{"formula": "α-Ti₃C₂Si", "case": "pressure: 6 GPa", "xc": "r²SCAN", "density of states within about 0.4 eV of the Fermi level [states/eV per atom]": 0.294}
{"formula": "Ag2HgGeS4", "sg": "I-42m", "xc": "PET-OMAD-S+D3(BJ) (machine-learned potential)", "volume [Å³/atom]": 22}
{"formula": "CrPtAl", "sg": "P63/mmc", "xc": "r²SCAN", "remark": "not the ground state", "volume [Å³/atom]": 15}
{"formula": "tetragonal HfScIr₂", "sg": "P4₂/mmc", "case": "+3.6% [100] uniaxial strain", "xc": "HSE06", "volume [Å³/atom]": 17}
{"formula": "tetragonal BaCu₂GeS₄", "sg": "I-42m", "xc": "rSCAN", "calculated smallest direct gap [eV]": 1.107, "expt.": "BaCu2GeS4 (P3121): band gap = 2.47 eV (powder)"}
{"formula": "cubic Laves phase ZrCo₂", "case": "(001) plane strained biaxially by +1.5%", "xc": "LDA", "density of states within about 0.2 eV of the Fermi level [states/eV per atom]": 1.297, "energy relative to the unstrained cell [meV/atom]": 5.814, "mean in-plane stress, positive in tension [GPa]": 4.568}
{"formula": "rhombohedral Zr₂WTi₂C₅", "sg": "R-3m", "case": "pressure: 4 GPa", "xc": "r²SCAN", "change in volume [%]": -1.435}
{"formula": "cubic Rb₂HgF₆", "sg": "Fm-3m", "case": "-1.6% [001] uniaxial strain", "xc": "r²SCAN", "energy relative to the unstrained cell [meV/atom]": -0.196, "uniaxial stress, positive in tension [GPa]": 0.057}
{"formula": "orthorhombic U₂TlSe₆", "sg": "Immm", "xc": "HSE06", "calculated band gap [eV]": 0.0}
{"formula": "COS", "sg": "R3m", "xc": "HSE06+D3", "bulk modulus [GPa]": 5}
{"formula": "trigonal CrRu₂MoN₄", "sg": "P3m1", "xc": "r²SCAN", "density of states within about 0.2 eV of the Fermi level [states/eV per atom]": 0.683}
{"formula": "rhombohedral IrCoNi₂Si₈", "sg": "R-3m", "case": "pressure: 6 GPa", "xc": "HSE03", "volume [Å³/atom]": 13}
{"formula": "Zn2Sn2BiAsSb2", "sg": "P1", "case": "-1.2% uniaxial strain along [001]", "xc": "PBEsol", "calculated band gap [eV]": 0.0}
{"formula": "orthorhombic SrHgSn₂", "sg": "Cmcm", "xc": "AM05", "remark": "doubtful: it includes the strain energy of another functional's geometry", "energy of formation [eV/atom]": -0.4}
{"formula": "trigonal AlSbSiS", "sg": "P3m1", "case": "lattice parameters set to AlAsSiS values", "xc": "r²SCAN+D3(BJ)", "mean distance to the nearest neighbour [Å]": 2.373, "mean distance from the Sb site to its 3 nearest neighbours [Å]": 2.498}
{"formula": "rhodochrosite (MnCO3)", "sg": "R-3c", "case": "+2% uniaxial strain along [0001]", "xc": "r²SCAN", "mean electron mass [m_e]": 1.42}
{"formula": "hexagonal Zr₃TaSb₂As₂", "sg": "P-6m2", "xc": "SevenNet-0 (machine-learned potential)", "energy of formation [eV/atom]": -0.7}
{"formula": "tetragonal Fe₅BGe₂", "sg": "I4/mcm", "case": "(100) plane strained biaxially by +2%", "xc": "r²SCAN", "density of states within about 0.4 eV of the Fermi level [states/eV per atom]": 0.627, "spin polarisation near the Fermi level [%]": -47.18, "largest spin moment on one atom [μB]": 2.571, "energy relative to the unstrained cell [meV/atom]": 6.210, "mean in-plane stress, positive in tension [GPa]": 4.456}
{"formula": "monoclinic ordered Hg₀.₄Zn₀.₆Se₀.₆Te₀.₄", "sg": "Cm", "xc": "HSE06", "volume [Å³/atom]": 28}
{"formula": "TaTiW4", "sg": "C2/m", "case": "-1.6% uniaxial strain along [010]", "xc": "PET-MAD-S 1.6 (machine-learned potential)", "volume [Å³/atom]": 16}
{"formula": "Cr3Os", "sg": "Pm-3n", "xc": "SCAN", "energy of formation [eV/atom]": 0.0}
{"formula": "tetragonal Mg₃NbAu₄", "sg": "P4/mmm", "xc": "PBEsol", "remark": "without LO-TO splitting", "top optical phonon [cm-1]": 264}
{"formula": "tetragonal Pb₂GeO₄", "sg": "I4/mmm", "case": "lattice parameters set to Ca₂GeO₄ values", "xc": "r²SCAN", "onset of strong absorption (10 per μm) [eV]": 2.808, "reflectance at 589 nm [%]": 21.46, "refractive index at 589 nm": 2.726, "extinction coefficient at 589 nm": 0.000, "refractive index at 193 nm": 2.783, "extinction coefficient at 193 nm": 1.589}
{"formula": "tetragonal SrPbSn₂O₆", "sg": "I-42m", "case": "(100) plane strained biaxially by +3%", "xc": "PBEsol", "mean electron mass [m_e]": 0.45}